Formula, Symmetry, Theory, Volume [Å³/atom], observed
monoclinic KLiScCl5, "C2/c, monoclinic", r²SCAN+rVV10, 26, -
SrAuF6, C2/m, r2SCAN, 14, -
orthorhombic Cs2NbAtBr5, "Fmm2, orthorhombic", r²SCAN+rVV10, 36, -
orthorhombic Ti3Co5, "Cmmm, orthorhombic", r2SCAN, 13, -
tetragonal Cr2RuPt9, "P4/mmm, tetragonal", r2SCAN, 15, -
cubic Ba21Ge2O5, "Fd-3m, cubic", r2SCAN, 43, -
orthorhombic Sc6MgCo2, "Immm, orthorhombic", r2SCAN, 20, -
monoclinic Li3PmBi2S6, "C2/m, monoclinic", r2SCAN, 22, -
Sc8Rh2Al, Imm2, r2SCAN, 21, -
Rb2HfSeS2, Cmcm, r²SCAN+rVV10, 31, -
rhombohedral Li3Ce3PaSe8, "R-3m, rhombohedral", r²SCAN+rVV10, 27, -
tetragonal LiSi2B, "P42/nmc, tetragonal", r2SCAN, 13, -
hexagonal LaPdGe, "P-6m2, hexagonal", r2SCAN, 23, -
tetragonal Ca2Ni4Ga3Si, "P-4m2, tetragonal", r2SCAN, 16, -
TaVS, P21/c, r2SCAN, 15, -
rhombohedral KAg2AcI6, "R-3, rhombohedral", r²SCAN+rVV10, 44, -
monoclinic Rb3Tm2SbTe6, "C2/m, monoclinic", r²SCAN+rVV10, 36, -
hexagonal dipraseodymium trioxide, -, r2SCAN, 16, Pr2O3 (P321): volume = 15.40 Å³/atom (diffraction)
Cs4Zn3F10, Cmce, r2SCAN, 18, "volume = 18.35 Å³/atom (293 K, diffraction)"
C8H8Br2CoN4, I4122, r²SCAN+rVV10, 12, "volume = 12.41 Å³/atom (293 K, diffraction)"
monoclinic Ni2F5, "C2/m, monoclinic", r²SCAN+U, 11, -
orthorhombic Nb6Mo5Co, "Immm, orthorhombic", r2SCAN, 16, -
ScZr3Fe8, R3m, r2SCAN, 15, -
Sr2Zn(BO3)2, C2/m, r2SCAN, 11, -